Computed values

* RaPdI$_6$ (radium palladium iodide) in R$\bar{3}$m, no. 166: DFT (PBEsol) second-order elastic constant C$_{33}$ 44.35 GPa, second-order elastic constant C$_{44}$ 18.77 GPa, ν$_H$ 0.301, polycrystalline P-wave velocity 2.302 km s⁻¹, speed of sound (shear waves, polycrystal) 1.229 km s⁻¹, Θ$_D$ (elastic) 122.6 K
* ScSe in P-6m2: PET-OMAD-S (machine-learned potential) volume 19.8 Å3/atom [experiment: ScSe (Fm-3m): volume 20.09 Å³/atom (diffraction)]
* SrAgAuGe$_2$ (strontium silver gold germanide) in I$\bar{4}$m2, no. 119: AM05 (remark: doubtful: it includes the strain energy of another functional's geometry) formation energy -0.44 eV/atom
* TiMoCu$_2$ intermetallic in Imm2, no. 44: WC (remark: doubtful: it includes the strain energy of another functional's geometry) formation energy 0.17 eV/atom
* ScNi$_2$Al intermetallic in P4/mmm, no. 123: DFT (PBEsol) electronic density of states near the Fermi level (within about 0.2 eV) 0.628 states/eV per atom, average Fermi velocity 4.519 10⁵ m/s, G$_H$ 46.62 GPa, VRH Young's modulus 125.8 GPa, second-order elastic constant C$_{11}$ 161.4 GPa, second-order elastic constant C$_{12}$ 119.6 GPa
* CaSc2HfO6 in R-3: r2SCAN meta-GGA softest optical mode frequency at q = 0 (negative if unstable) 122.5 cm⁻¹, mean clamped-ion dielectric constant 3.630, static refractive index n(0) averaged over directions 1.905, n$_e$ − n$_o$ -0.276
* Sr$_2$Pt$_2$In intermetallic in Immm, no. 71: r2SCAN meta-GGA theoretical VBM–CBM gap 0.00 eV
* CaTiCu$_2$ intermetallic in P4/mmm, no. 123: MS-PBEl theoretical VBM–CBM gap 0.00 eV
* KNaCa$_2$I$_2$Br$_4$ in Amm2, no. 38: TPSSh theoretical E$_g$ (direct) 4.475 eV
* TaMn$_4$Ru intermetallic in F$\bar{4}$3m, no. 216, -2% biaxial strain in the (111) plane: r2SCAN meta-GGA theoretical VBM–CBM gap 0.00 eV
* AgHg$_2$InS$_4$ (silver mercury indium sulfide) in Cm, no. 8: DFT-LDA formation energy -0.38 eV/atom
* LiGaC (lithium gallium carbide) in F$\bar{4}$3m, no. 216: r2SCAN meta-GGA density 4.854 g/cc
* W$_3$Mo intermetallic in R$\bar{3}$m, no. 166: DFT (PBEsol) volume 15.6 Å3/atom
* Ba$_4$SnP (barium tin phosphide) in P4/mmm, no. 123: PET-MAD-S 1.6 (machine-learned potential) softest optical mode frequency at q = 0 (negative if unstable) 16.06 cm⁻¹
* SrAuSi$_3$ (strontium gold silicide) in Fmm2, no. 42: HSE12+SOC volume 19.2 Å3/atom
* Fr$_2$CsK$_3$I$_6$ (francium cesium potassium iodide) in C2/m, no. 12: r2SCAN+D4+SOC (remark: doubtful: it includes the strain energy of another functional's geometry) formation energy -1.86 eV/atom